CsZnPO4 (Pnma): theory against experiment

Volume: calculated: r2SCAN+rVV10 16.31 Å³/atom; r2SCAN meta-GGA 16.89 Å³/atom | measured: 16.92 Å³/atom (diffraction)